Simulation summary

| Compound | Symmetry | Case | Theory | Remark | Result | observed |
|---|---|---|---|---|---|---|
| Au7Hg | I4/mmm | (112) surface | r²SCAN | perhaps lowered by a distortion | surface energy per unit area 0.76 J m-2 | - |
| Rb$_7$LiHf$_{22}$Te$_{48}$ | P1 | Cu interstitial ($\mathrm{Cu_{i}}$) | r2SCAN+rVV10 | - | E$_{bind}$ (single Cu interstitial) 0.14 eV; lattice volume expansion due to a single copper interstitial 4.6 Å³; net spin moment change of the simulation cell after inserting one copper atom 0.00 Bohr magnetons | - |
| RuMgS2 | P-3m1 | (01-12) surface plane | r²SCAN | - | ionization potential 4.02 eV | - |
| La$_3$AuO$_4$ | P4/mmm | - | r²SCAN | - | formation energy -3.14 eV/atom | - |
| Mn$_4$GeP (012) | Pnma | - | r²SCAN | - | surface energy per unit area 1.46 J m-2 | - |
| TiTaVIr$_3$Ge$_2$Bi (100) | Cm | - | r²SCAN | may be polar | surface energy per unit area 1.66 J m-2 | - |
| DyLuCu$_2$O$_4$ | P$\bar{3}$m1 | - | r²SCAN | - | absolute CBM offset between spin channels 0.00 eV; splitting between the lowest and next conduction bands at the conduction band minimum 1.51 eV; closest approach in energy of the top valence band to the next lower band around the VBM 0.00 eV; minimum eigenvalue of the hole effective-mass tensor 2.56 m₀; largest principal effective mass of holes 16.99 m₀; energy separation between the VBM and the opposite-spin valence band edge 0.00 eV | - |
| ReAg$_6$Al$_2$ | I4/mmm | - | GGA-PBEsol | - | ρ$_{calc}$ 10.28 g/cm^3; formation energy with respect to competing phases 85 meV/atom; electronic density of states at the Fermi level N(E$_F$) 0.33 per eV per atom | - |
| Mo$_2$Pd | C2/m | - | r²SCAN | - | ρ$_{calc}$ 10.73 g/cm^3; formation energy with respect to competing phases 66 meV/atom; cohesive energy 5.09 eV/atom; electronic density of states at the Fermi level N(E$_F$) 0.69 per eV per atom | - |
| Cr3B2 | Cmmm | - | r²SCAN | - | ρ$_{calc}$ 6.46 g/cm^3; formation energy with respect to competing phases 75 meV/atom; cohesive energy 4.83 eV/atom; electronic density of states at the Fermi level N(E$_F$) 0.48 per eV per atom | Cr3B2 (phase not stated): density = 6.14 g/cm³ (288 K) |
| La$_2$SnO | P4/nmm | - | r2SCAN+rVV10 | - | surface energy γ of the lowest-energy face in its most stable termination 0.61 J m-2; WF of the most easily formed facet in its most stable termination 3.40 eV | - |
| Ca$_4$NbO$_4$ | I4/mmm | - | r²SCAN | - | ρ$_{calc}$ 4.06 g/cm^3; formation energy with respect to competing phases 72 meV/atom; cohesive energy 5.69 eV/atom; electronic density of states at the Fermi level N(E$_F$) 0.12 per eV per atom | - |
| PdSi$_9$ | I$\bar{4}$m2 | - | r²SCAN | - | rigidity modulus 66 GPa; tensile modulus 163 GPa | - |
| LaZn$_3$As$_3$ (0001) | P$\bar{3}$m1 | - | r²SCAN | - | work function 5.19 eV | - |
| hexagonal Laves phase Mg$_2$Ir$_3$Si | - | - | r²SCAN | - | formation energy -0.56 eV/atom | - |
| rock-salt tantalum(IV) carbide | - | - | r2SCAN, quasi-harmonic to first order | - | average linear CTE at 300 K (r2SCAN) 6.0 10⁻⁶/K; linear thermal expansivity α averaged from 300 K to 1000 K using the r2SCAN meta-GGA 7.1 10⁻⁶/K; average Grüneisen parameter at 300 K (r2SCAN) 2.14; constant-volume thermal pressure coefficient at 300 K from the r2SCAN functional 5.99 MPa/K | linear thermal expansion coefficient = 6.3 10⁻⁶/K (mean) |
| NaY$_{14}$Ga$_3$S$_{12}$ | Cm | - | r²SCAN | - | ρ$_{calc}$ 4.63 g/cm^3; formation energy with respect to competing phases 25 meV/atom; cohesive energy 5.38 eV/atom; electronic density of states at the Fermi level N(E$_F$) 0.23 per eV per atom | - |
| LiCd$_2$InS$_4$ | P2/m | - | HSE06+D3 | - | calculated bandgap 2.37 eV | - |
| LiCdTeCl | I2$_1$2$_1$2$_1$ | S atom occupying a Cl lattice site ($\mathrm{S_{Cl}}$) | the study of a defect (r2SCAN+rVV10, against HSE06's band edges, with one trapped carrier's self-interaction removed) | - | defect formation energy at mid-gap under the most favorable growth conditions -0.23 eV | - |
| YScSeS$_2$ | Pnma | - | r²SCAN | - | atomic volume 22.6 A^3/atom | - |
| Pd6Sn2Si | P-62m | - | r²SCAN | - | atomic volume 16.1 A^3/atom | - |
| Y$_3$O$_2$ | P$\bar{3}$m1 | - | r²SCAN | - | magnetic moment 0.00 μ_B/atom | - |
| cadmium niobate | Ima2 | - | r²SCAN | - | atomic volume 12.8 A^3/atom | Cd2Nb2O7 (Fd-3m): volume = 12.67 Å³/atom (diffraction) |
| SrThB4C2 | R-3m | (0001) surface | r²SCAN | - | work function 2.49 eV | - |
| Cs$_2$Rb$_2$PdTe$_2$Cl$_2$ | Pbam | - | rev-vdW-DF2 | - | formation energy -1.39 eV/atom | - |
| Ta$_6$PdTe | Cmcm | - | GGA-PBEsol | - | magnetic moment 0.00 μ_B/atom | - |
| C3F4 | Pbcn | (012) surface | r2SCAN+rVV10 | - | surface energy per unit area 0.17 J m-2 | - |
| Ba3SrHf4O12 | Im-3m | - | r²SCAN | - | formation energy -3.67 eV/atom | - |
| K$_3$BiO | P2$_1$/m | - | r2SCAN+rVV10 | - | atomic volume 31.4 A^3/atom | - |
| Bi$_9$VO$_{16}$ | P4/n | - | r²SCAN | - | bulk modulus B$_0$ 54 GPa | - |
| PrWN3 | Pnma | (100) surface | r²SCAN | - | surface energy per unit area 1.31 J m-2 | - |
| Zn$_3$Be$_{10}$S$_{13}$ | P6$_3$ | - | r²SCAN | - | ρ$_{calc}$ 2.88 g/cm^3; formation energy with respect to competing phases 18 meV/atom; cohesive energy 4.25 eV/atom | - |